Calculated properties

calcium tantalum oxide (CaTa4O11) (space group P6322, hexagonal) by a learned potential, at 300 K with vibrations, on a structure that the potential relaxed and DFT didn't -> volume at 300 K from a machine-learned potential including vibrational effects 12.83 Å³ per atom [experiment: volume = 12.81 Å³/atom (diffraction)]
titanium copper boride (Ti2Cu2B3) (space group Cmcm, orthorhombic) by a learned potential, at 300 K with vibrations, on a structure that the potential relaxed and DFT didn't -> volume at 300 K from a machine-learned potential including vibrational effects 10.10 Å³ per atom
Ca4Al6O12Te (space group I-43m) by a learned potential, at 300 K with vibrations, on a structure that the potential relaxed and DFT didn't -> volume at 300 K from a machine-learned potential including vibrational effects 16.65 Å³ per atom
Cu4AgCd2 intermetallic (space group R-3, rhombohedral) by a learned potential, at 300 K with vibrations, on a structure that the potential relaxed and DFT didn't -> volume at 300 K from a machine-learned potential including vibrational effects 15.18 Å³ per atom
Re4Al3 intermetallic (space group I4/mmm, tetragonal) by a learned potential, at 300 K with vibrations, on a structure that the potential relaxed and DFT didn't -> volume at 300 K from a machine-learned potential including vibrational effects 14.18 Å³ per atom
copper magnesium tantalum oxide (Cu3Mg2TaO6) (space group C2/m, monoclinic) by a learned potential, at 300 K with vibrations, on a structure that the potential relaxed and DFT didn't -> volume at 300 K from a machine-learned potential including vibrational effects 11.91 Å³ per atom
scandium gallium sulfide (Sc2GaS4) (space group R-3m, rhombohedral) by a learned potential, at 300 K with vibrations, on a structure that the potential relaxed and DFT didn't -> volume at 300 K from a machine-learned potential including vibrational effects 24.52 Å³ per atom
Mo2BP3O12 (space group P63/m, hexagonal) by a learned potential, at 300 K with vibrations, on a structure that the potential relaxed and DFT didn't -> volume at 300 K from a machine-learned potential including vibrational effects 11.86 Å³ per atom
rhenium iridium silicide (ReIrSi4) (space group Cmce, orthorhombic) by a learned potential, at 300 K with vibrations, on a structure that the potential relaxed and DFT didn't -> volume at 300 K from a machine-learned potential including vibrational effects 14.32 Å³ per atom
SiOS (space group I41/a, tetragonal) by a learned potential, at 300 K with vibrations, on a structure that the potential relaxed and DFT didn't -> volume at 300 K from a machine-learned potential including vibrational effects 17.98 Å³ per atom
scandium aluminum selenide (ScAl3Se6) (space group P-31c, trigonal) by a learned potential, at 300 K with vibrations, on a structure that the potential relaxed and DFT didn't -> volume at 300 K from a machine-learned potential including vibrational effects 31.87 Å³ per atom
SmBi3Cr4O12 (space group Pm) by a learned potential, at 300 K with vibrations, on a structure that the potential relaxed and DFT didn't -> volume at 300 K from a machine-learned potential including vibrational effects 11.54 Å³ per atom
Ti2OH (space group R-3m, rhombohedral) by a learned potential, at 300 K with vibrations, on a structure that the potential relaxed and DFT didn't -> volume at 300 K from a machine-learned potential including vibrational effects 9.34 Å³ per atom
LiNd4Ga6Al6 intermetallic (space group Im-3m, cubic) by a learned potential, at 300 K with vibrations, on a structure that the potential relaxed and DFT didn't -> volume at 300 K from a machine-learned potential including vibrational effects 20.03 Å³ per atom